Calculated properties

* Ge5 Se7 Sn2 (R-3m): PET-OMAD-S (machine-learned potential) (remark: without LO-TO splitting) highest optical phonon frequency at Γ 178 cm^-1
* O6 Sr1 Te1 Zr1 (P312): MACE-MPA-0 (machine-learned potential) (remark: without LO-TO splitting) highest optical phonon frequency at Γ 654 cm^-1
* Ga1 Mg1 S1 Sb1 (R3m): PET-OMat-S (machine-learned potential) (remark: without LO-TO splitting) highest optical phonon frequency at Γ 282 cm^-1
* Ca1 Mn2 O3 (Cmmm): PBEsol (remark: without LO-TO splitting) highest optical phonon frequency at Γ 627 cm^-1
* C24H16S2 (P21), at p = 1 GPa: HSE06+D3(BJ) (remark: doubtful: the cell isn't fully relaxed; without LO-TO splitting) highest optical phonon frequency at Γ 3230 cm^-1
* F1 La1 Se1 (P63/mmc), under biaxial strain of +2% in the (0001) plane, other dimensions fixed: PBEsol (remark: without LO-TO splitting) highest optical phonon frequency at Γ 267 cm^-1
* Si1 Y2 Zn1 (P4/mmm): r2SCAN (remark: without LO-TO splitting) highest optical phonon frequency at Γ 253 cm^-1
* As1 In3 P2 (I4/mmm): PET-OMat-S (machine-learned potential) (remark: without LO-TO splitting) highest optical phonon frequency at Γ 210 cm^-1
* Mo2 Rh3 (I4/mmm): PET-OMat-S (machine-learned potential) (remark: without LO-TO splitting) highest optical phonon frequency at Γ 215 cm^-1
* MoPd3 (P63/mmc): EAM (force field) (remark: without LO-TO splitting) highest optical phonon frequency at Γ 195 cm^-1
* Au4Zn4Ge (I4/mmm): MACE-MPA-0 (machine-learned potential) (remark: without LO-TO splitting) highest optical phonon frequency at Γ 136 cm^-1
* Al1 Ba1 La1 S4 (P21/m): PET-MAD-S 1.6 (machine-learned potential) (remark: without LO-TO splitting) highest optical phonon frequency at Γ 471 cm^-1
* Sr2MgCd3 (Cm): PET-OMat-S (machine-learned potential) (remark: without LO-TO splitting) highest optical phonon frequency at Γ 192 cm^-1
* β-InSe (P63/mmc), biaxial ε∥ = +1%, (0001) plane: r2SCAN+D3(BJ) (remark: without LO-TO splitting) highest optical phonon frequency at Γ 225 cm^-1 [lab value: unstrained InSe (P63/mmc): highest zone-centre phonon 227 cm⁻¹ (micro-Raman at room temperature)]
* Li3 Nb1 O4 (I-42m): MACE-MPA-0+D3(BJ) (machine-learned potential) (remark: without LO-TO splitting) highest optical phonon frequency at Γ 768 cm^-1
* Al4 In2 P1 Sb5 (P3m1): PET-MAD-S 1.6 (machine-learned potential) (remark: without LO-TO splitting) highest optical phonon frequency at Γ 355 cm^-1
* Pb1 S2 Sn4 Te3 (I4/mmm): PET-MAD-S 1.6 (machine-learned potential) (remark: without LO-TO splitting) highest optical phonon frequency at Γ 193 cm^-1
* dhcp Al (P63/mmc), +2.25% biaxial strain in the (0001) plane: EAM (force field) (remark: without LO-TO splitting) highest optical phonon frequency at Γ 316 cm^-1
* CsGeH (P21/m): r2SCAN (remark: without LO-TO splitting) highest optical phonon frequency at Γ 1769 cm^-1
* Al2 O6 Sn1 Sr1 (P-3m1): rev-vdW-DF2 (remark: without LO-TO splitting) highest optical phonon frequency at Γ 937 cm^-1
* C14H20CuF12N2O2 (P2/c), at p = 1.5 GPa: r2SCAN+D3(BJ) (remark: without LO-TO splitting) highest optical phonon frequency at Γ 3478 cm^-1
* MgAl2GeO6 (R-3): MACE-MPA-0 (machine-learned potential) (remark: without LO-TO splitting) highest optical phonon frequency at Γ 662 cm^-1
* V2MnAl (P42/mmc): PET-OMat-S (machine-learned potential) (remark: without LO-TO splitting) highest optical phonon frequency at Γ 415 cm^-1
* Ca1 Fe1 P2 Ru1 (I-4m2): PET-OMat-S (machine-learned potential) (remark: without LO-TO splitting) highest optical phonon frequency at Γ 408 cm^-1
* Cd6 Hg1 S3 Te4 (R3m): PET-MAD-S 1.6 (machine-learned potential) (remark: without LO-TO splitting) highest optical phonon frequency at Γ 281 cm^-1
* Cs3 O2 S2 Ta1 (Imm2): PET-MAD-S 1.6 (machine-learned potential) (remark: doubtful: it relaxed to a cell whose proportions differ from the given one's by over 8%; without LO-TO splitting) highest optical phonon frequency at Γ 842 cm^-1
* NbAg7 (Fm-3m): PET-OMat-S (machine-learned potential) (remark: without LO-TO splitting) highest optical phonon frequency at Γ 173 cm^-1
* Cr1 Mn2 S6 Ti1 (R3): SevenNet-0 (machine-learned potential) (remark: not the ground state; without LO-TO splitting) highest optical phonon frequency at Γ 358 cm^-1
* C6 Cl1 I2 N3 O6 (C2): rVV10 (remark: without LO-TO splitting) highest optical phonon frequency at Γ 1490 cm^-1
* Ag3 Bi1 Na1 Rb2 Sb1 (R3m): PBEsol (remark: without LO-TO splitting) highest optical phonon frequency at Γ 191 cm^-1
* Co8 Ni1 Pt1 (P3m1): EAM (force field) (remark: without LO-TO splitting) highest optical phonon frequency at Γ 317 cm^-1
* C14H8N2 (P21), at p = 1.5 GPa: rVV10 (remark: doubtful: this method may have relaxed the cell to another structure than the given one; without LO-TO splitting) highest optical phonon frequency at Γ 3169 cm^-1